Calculated properties

## α-cristobalite-like carbon dioxide (100) surface (P41212, no. 92), thickness t = 8.2 Å
DFT-LDA results
valence band maximum below the vacuum level: 9.15 eV

## K2CaC2O6 (C2/m), neutral O vacancy, 33-atom cell
DFT-LDA results
calculated largest eigenvalue gap in the neighborhood of the Fermi level: 3.046 eV
calculated ε(lowest unoccupied) − ε(highest occupied): 3.046 eV

## SnGe2 (P3m1, no. 156), V_Sn^{0} center (site 2 of 2), supercell of 24 atoms, under germanium-rich conditions
TPSS results
remark: doubtful: it includes the strain energy of another functional's geometry
energy of formation: 1.64 eV

## 3R-niobium(IV) selenide
DFT-LDA results
remark: doubtful: the k-mesh, or the interpolation on it, may be too coarse
density of states within about 0.2 eV of the Fermi energy: 0.869 states/eV per atom

## Ag2F (disilver fluoride) (P-3m1, no. 164), (10-10)-oriented surface, thickness t = 5.0 Å
GGA-PBE results
density of states within about 0.2 eV of the Fermi energy: 0.176 states/eV per atom

## Al2GaN2As (100) surface (P21, no. 4), thickness t = 10.3 Å
PBE+D3(BJ) results
E_vac − E_CBM: 3.83 eV

## KAlF4 (potassium aluminum tetrafluoride) (I-4m2, no. 119), (100)-oriented surface, thickness t = 11.0 Å
PW91 results
valence band maximum below the vacuum level: 8.78 eV

## B33 NiZr (110) surface, thickness t = 6.3 Å
PW91 results
surface energy γ: 2.15 J/m^2

## In4S3 (Pnnm, no. 58)
SevenNet-0 (machine-learned potential) results
bulk modulus K: 25 GPa

## SnHfS4 (P3m1, no. 156), V_S^{0} center (site 1 of 4), 24 atoms per supercell
r²SCAN+D3(BJ) results
mean outward relaxation of the nearest neighbours around the defect: 0.008 angstrom
maximum host-atom displacement Δr_max: 0.650 angstrom

## Na6ZnSe4 (P63mc), S substituting for Se (7-fold site), 1 in 16
SevenNet-l3i5 (machine-learned potential) results
ΔE_sub: -0.05 eV

## Ni3Mg4 (110) surface (C2/m, no. 12), thickness t = 11.4 Å
GGA-PBEsol results
work function φ: 3.65 eV

## ordered HfS0.5Se0.5Te (P3m1, no. 156), V_S^{0} center, 24 atoms per supercell
PBE+D3(BJ) results
density of states within about 0.4 eV of the Fermi energy: 0.360 states/eV per atom

## L12 AgPt3 (Pm-3m)
PET-MAD-S 1.6 (machine-learned potential) results
volume per atom: 15.7 Å³/atom
measured: volume = 14.83 Å³/atom (diffraction)

## Zn7CdS2Se2Te4 (Pm)
GGA-PBEsol results
E_f: -0.50 eV per atom

## ordered Li0.5Na0.5AgO (C2/c, no. 15), V_Li^{0} center, 24-site supercell, all Δμ = 0 relative to the elemental phases
GGA-PBE results
energy of formation: 3.55 eV